Task: estimate the HSE result for orthorhombic CaPdAu4 [Amm2, no. 38].
Answer: density of states within about 0.4 eV of the Fermi energy 0.237 states/eV per atom

Task: estimate the GGA-PBEsol result for tetragonal TiIrGeSi [P4mm, no. 99] (lattice fixed to that of RuIrGeSi).
Answer: product of resistivity and electron mean free path in the ab plane 11.60 10⁻¹⁶ Ω m² and ρλ along the c-axis 13.58 10⁻¹⁶ Ω m²

Task: estimate the PET-OMAD-S (machine-learned potential) result for LuGaB2O6 [R-3].
Answer: average volume per atom 10 Å³/atom

Q: What does PET-OMat-S (machine-learned potential) give for TaNbIn [I4mm]?
A: The elastic tensor component C44 is 84.35 GPa, the Poisson's ratio from the Hill-averaged bulk and shear moduli is 0.302, the polycrystalline longitudinal elastic wave velocity vl is 4.447 km s⁻¹, the polycrystalline shear wave velocity is 2.369 km s⁻¹ and the Debye temperature derived from elastic moduli is 293.0 K.

Task: estimate the GGA-PBEsol result for tetragonal EuSb2O4I [P4/mmm, no. 123].
Answer: average volume per atom 17 Å³/atom

Q: What does r²SCAN give for orthorhombic tin dioxide [Pbca, no. 61]?
A: The ε(0) is 16.
As measured, SnO2 (P42/mnm) has a static permittivity of 9 (ceramic).

Q: What does SCAN give for rhombohedral RbCrTe2 [R3m, no. 160]?
A: The total magnetic moment per atom is 0.8 μ_B/atom.

Task: estimate the LDA result for tetragonal MgPt6Al [P4/mmm, no. 123].
Answer: enthalpy of formation -0.7 eV/atom

Q: What does r²SCAN give for monoclinic ScAlN2 [C2/m, no. 12]?
A: The D_calc is 4.168 g/cc, the nearest-neighbor distance averaged over all atoms is 2.095 angstrom, the a is 10.06 angstrom, the lattice constant b is 3.032 angstrom, the length of lattice vector c is 5.292 angstrom and the interaxial angle β in the conventional cell is 99.58 °.

Task: estimate the HISS result for trigonal Hf2TiS4Se2 [P3m1, no. 156].
Answer: calculated energy band gap 1.2 eV

Q: What does GGA-PBEsol give for monoclinic Sr2Ca2Mg2P2BiSb [Cm, no. 8]?
A: The average volume per atom is 28 Å³/atom.

Task: estimate the HSE result for AuCu [Pmma].
Answer: enthalpy of formation -0.1 eV/atom
When AuCu (P4/mmm) is measured, the formation enthalpy is -18 kJ/mol (at 320 K, by liquid tin solution calorimetry).